SbSe6IF6 (P2/c): theory against experiment

Volume
- calculated, r²SCAN+rVV10: 22.85 Å³/atom
- measured: 23.41 Å³/atom (diffraction)